Computed values

Crystal	Symmetry	experiment	Theory	Calculated bandgap energy [eV]
Sr2MnAuTe2F3	R-3m	-	HSE06	1.56
Rb2KZrSeClF4	I4mm	-	r2SCAN	4.09
Rb3Y2(AsO4)3	C2	-	DD-RSH-CAM with spin-orbit coupling	8.36
Ba2MoTcO6	I4/mmm	-	r2SCAN	0.00
silver metasilicate (Ag2SiO3)	Cmc2_1	-	DD-r²SCANH with spin-orbit coupling	2.54
KAg2F6	P4/m	-	r2SCAN	0.00
YMnF6	C2/c	-	r²SCAN+U	2.72
BCNF4	Pnma	-	GW (G0W0 from r²SCAN)	12.58
Na2Mg(SO3)2·2H2O	P-1	-	HSE06	6.64
Na2BaTc2O3(PO4)2	R32	-	HSE06	2.95
Mg2RuO4	P4_122	-	HSE06	1.12
Zn3InAlN4	Pnma	-	r2SCAN	0.35
Zr5TiN2	C2	-	r2SCAN	0.00
Sc6FeTe2	P-62m	band gap = 0 eV (a metal, no gap)	r2SCAN	0.00
Ag2CuAsS4	I-42m	-	r²SCAN+rVV10	0.30
AlO(NO3)	F-43m	-	GW (G0W0 from r²SCAN)	4.98